{"compound": "LiAlTe2 (lithium aluminum telluride)", "space_group": "I-42d", "method": "hybrid DFT (HSE06)", "calculated band gap [eV]": 3.13}
{"compound": "K2PdAs2", "space_group": "Cmcm", "method": "hybrid DFT (HSE06)", "calculated band gap [eV]": 1.53}
{"compound": "TlAc2I2", "space_group": "P-3m1", "method": "rev-vdW-DF2", "calculated band gap [eV]": 0.00}
{"compound": "NpSe2 (neptunium diselenide)", "space_group": "P4/nmm", "method": "DFT (r2SCAN)", "calculated band gap [eV]": 0.00}
{"compound": "SnNbS2", "space_group": "P-3m1", "method": "DFT (r2SCAN)", "calculated band gap [eV]": 0.00}
{"compound": "TlAsSe2", "space_group": "P1", "method": "hybrid DFT (HSE06)", "calculated band gap [eV]": 1.86}
{"compound": "Cu5Zn2Sc2S8", "space_group": "Pm", "method": "DFT (r2SCAN)", "calculated band gap [eV]": 0.00}
{"compound": "Ca2PBr", "space_group": "R-3m", "method": "DFT (r2SCAN)", "calculated band gap [eV]": 1.92}
{"compound": "Y3Ni2PdBi3", "space_group": "Pmm2", "method": "r2SCAN+rVV10", "calculated band gap [eV]": 0.00}
{"compound": "TlAlSi3P4", "space_group": "Cm", "method": "r2SCAN+rVV10", "calculated band gap [eV]": 0.74}
{"compound": "PbBr2 (lead bromide)", "space_group": "P-3m1", "method": "r2SCAN+rVV10", "calculated band gap [eV]": 2.77, "measured": "PbBr2 (Pnma): band gap = 4.1 eV (8 K, two-photon excitation spectroscopy)"}
{"compound": "Be3Te2I2", "space_group": "P-4m2", "method": "hybrid DFT (HSE06)", "calculated band gap [eV]": 2.94}
{"compound": "Cs2CaF4", "space_group": "I4/mmm", "method": "r2SCAN+rVV10", "calculated band gap [eV]": 7.03}
{"compound": "ThO2 (thorium dioxide)", "space_group": "Fm-3m", "method": "hybrid DFT (HSE06)", "calculated band gap [eV]": 6.13, "measured": "band gap = 5.4 eV (fluorite (cubic), single crystal, spectroscopic ellipsometry)"}
{"compound": "BaSi2 (barium disilicide)", "space_group": "P6/mmm", "method": "DFT-PBE", "calculated band gap [eV]": 0.00, "measured": "BaSi2 (phase not stated): band gap = 1.3 eV (indirect, approximate)"}
{"compound": "BaSnAs2O6", "space_group": "R-3m", "method": "hybrid DFT (HSE06)", "calculated band gap [eV]": 4.16}
{"compound": "KNa2CuO2", "space_group": "I4mm", "method": "hybrid DFT (HSE06)", "calculated band gap [eV]": 3.34}
{"compound": "HfGeO4", "space_group": "I41/a", "method": "hybrid DFT (HSE06)", "calculated band gap [eV]": 6.21}
{"compound": "LaPtGa", "space_group": "P-62m", "method": "BEEF-vdW", "calculated band gap [eV]": 0.00}
{"compound": "chalcopyrite BeCN2", "space_group": "I-42d", "method": "DFT (r2SCAN)", "calculated band gap [eV]": 4.36}
{"compound": "MoTeO6", "space_group": "R-3", "method": "r2SCAN+rVV10", "calculated band gap [eV]": 2.04}
{"compound": "PbHfO3 (lead hafnate)", "space_group": "Ima2", "method": "hybrid DFT (HSE06)", "calculated band gap [eV]": 3.83, "measured": "PbHfO3 (perovskite, Pbam): band gap = 3.4 eV (optical measurement)"}
{"compound": "SmPdIn", "space_group": "P-62m", "method": "DFT (r2SCAN)", "remark": "4f levels left out", "calculated band gap [eV]": 0.00}
{"compound": "Tl2ZrF6", "space_group": "P-3m1", "method": "hybrid DFT (HSE06)", "calculated band gap [eV]": 6.05}
{"compound": "Zn2GaSe3Br", "space_group": "P1", "method": "r2SCAN+rVV10", "calculated band gap [eV]": 1.79}
{"compound": "K2ZrBr2Cl4", "space_group": "C2/m", "method": "DD-r2SCANH with spin-orbit coupling", "calculated band gap [eV]": 5.99}
{"compound": "Be(OH)2", "space_group": "P212121", "method": "hybrid DFT (HSE06)", "calculated band gap [eV]": 7.28}
{"compound": "Al2CO", "space_group": "Pmc21", "method": "hybrid DFT (HSE06)", "calculated band gap [eV]": 3.59}
{"compound": "LaMg3P3", "space_group": "Pnma", "method": "hybrid DFT (HSE06)", "calculated band gap [eV]": 1.06}
{"compound": "Na3BO3 (sodium orthoborate)", "space_group": "P2_1/c", "method": "an optimally tuned hybrid", "calculated band gap [eV]": 7.64}
{"compound": "BiCuTe2", "space_group": "P-3m1", "method": "hybrid DFT (HSE06)", "calculated band gap [eV]": 0.96}
{"compound": "cubic K2Sn2O3", "method": "hybrid DFT (HSE06)", "calculated band gap [eV]": 1.85}